DFT results

At the PBE+U level, FeF3 (#227) shows a cell volume per atom of 18.0 Å³/atom. In the lab, FeF3 (Fd-3m) shows a volume of 17.20 Å³/atom (diffraction).